DFT-PBE gives YScAlN3 in #44 (at p = 12 GPa) (remark: doubtful) a CBM effective mass of 0.27 m0.

SevenNet-0 (machine-learned potential) predicts that half-Heusler HfNiSi has a polycrystalline P-wave velocity of 4.855 km/s, a transverse elastic wave velocity in the polycrystal of 2.236 km/s and an elastic-constant Debye temperature TD of 295.8 K.

DFT-PBE predicts that InSi2TaO8 in #119 has a crystallographic density Dx of 6.086 g/cm3, a mean nearest-neighbour (NN) spacing of 1.722 Å, a lattice parameter a of 6.596 Å, a c-axis length of 6.020 Å and an average of the 8 shortest interatomic distances from the In site of 2.258 Å.

DFT-PBE predicts that cubic perovskite SZO has a compression modulus of 153 GPa. When SrZrO3 (Pnma) is measured, the bulk modulus is 157 GPa (powder, quoted from McKnight et al. and Knight and Bull).

DFT-PBE predicts that Sc2AlIn3N6 in P1 (at 7.5 GPa) has a first-shell In bond distance (max.) of 2.183 Å and a relative volume change of -4.836 %.

DFT-PBE gives H2YGaO4 in #6 (remark: doubtful) a harmonic mean of the directional hole effective masses of 2.857 m0.

PBEsol+D3(BJ) predicts that Sb2Te3 in R-3m has a theoretical bandgap energy of 0.00 eV. Experiment gives Sb2Te3 (R-3m) a band gap of 0.3 eV (tetradymite, 298 K).

DFT-PBEsol gives WMo2 in Fmmm (+2.4% shear strain between [100] and [001]) a mean nearest-neighbour (NN) spacing of 2.684 Å, a shortest W–neighbor distance in the first coordination shell of 2.692 Å and a first-shell W bond distance (max.) of 2.752 Å.